Calculations on La4SnPSe2 [P2/m] with r2SCAN+rVV10 yield an average partial charge on lanthanum by Bader partitioning of 1.60 e, an average partial charge on tin by Bader partitioning of -1.73 e, an average partial charge on phosphorus by Bader partitioning of -1.82 e and an average partial charge on selenium by Bader partitioning of -1.42 e.

Calculations on EuAgAs [P63/mmc] with r²SCAN yield an EFG tensor eigenvalue V_zz for As of -9.88 ×10²¹ V/m², an asymmetry parameter of the electric field gradient at As of 0.00, an As quadrupolar coupling magnitude of 74.3 MHz and a highest-frequency As NQR line of 37.2 MHz.

Calculations on NiPdPuO6 [P-31c] with r2SCAN+U yield a Pu 5f PDOS per atom integrated over occupied states of 4.7, a band center ε_5f − E_VBM of occupied Pu states of -2.01 eV, an O 2p PDOS per atom integrated over occupied states of 4.7 and a band center ε_2p − E_VBM of occupied O states of -3.18 eV.

Calculations on Mn4AuGaC2 [P-6m2] with r²SCAN yield an intensity reflection coefficient at 450 nm of 49 %, an intensity reflection coefficient at 550 nm of 55 %, an intensity reflection coefficient at 633 nm of 56 % and an intensity reflection coefficient at 650 nm of 56 %.

Calculations on tarbuttite (Zn2(PO4)(OH)) with r²SCAN yield an electron mass 11° off the a-axis of 0.41 m₀, a conduction-band effective mass 11° off the ac-plane normal of 0.43 m₀ and a m_e* at 11° from c of 0.46 m₀.

Calculations on eta-carbide Mo6Ni6C with r²SCAN (remark: metallic, and in good metals electrons carry most of the heat) yield a ratio of bulk modulus to shear modulus of 2.16, a longitudinal sound velocity of 6.81 km s⁻¹, a speed of sound (transverse waves) of 3.64 km s⁻¹, an average acoustic velocity of 4.07 km s⁻¹, a Debye temperature of 526 K and a minimum lattice thermal conductivity of 1.5 W/mK. Measurements on it find a Debye temperature of 504 K (calorimetric, T^3 term of low-temperature specific heat).

Calculations on V2FePd8 [C2/m] with r2SCAN + spin-orbit coupling yield an anisotropy constant K of 0.28 MJ/m³ and a magnetic anisotropy energy (MAE) of 0.092 meV per magnetic atom.

Calculations on V4W4Mo [I4/mmm] with r²SCAN yield an ε_1 at 633 nm of -2.3 and an ε_2 at 633 nm of 25.

Calculations on Au(O2)F [C2221] with r2SCAN+rVV10 yield a ratio of bulk modulus to shear modulus of 2.97, a longitudinal sound velocity of 2.92 km s⁻¹, a speed of sound (transverse waves) of 1.41 km s⁻¹, an average acoustic velocity of 1.59 km s⁻¹, a Debye temperature of 198 K and a minimum lattice thermal conductivity of 0.57 W/mK.

With r2SCAN+U, we obtain for Ca2CoHfO6 [P21/c] a total magnetic moment per atom of 0.00 μB per atom.

Calculations on SrFePu2N4 [Cmcm] with r²SCAN yield a N 2p PDOS per atom integrated over occupied states of 4.0 and a centroid of the occupied N 2p PDOS (E_F = 0) of -3.25 eV.

Calculations on MgCoF5 [C2/c] with r2SCAN+U yield an elastic constant C11 of 196 GPa, an elastic constant C12 of 25.5 GPa, an elastic constant C13 of 60.0 GPa, an elastic constant C22 of 191 GPa, an elastic constant C23 of 57.6 GPa and an elastic constant C33 of 139 GPa.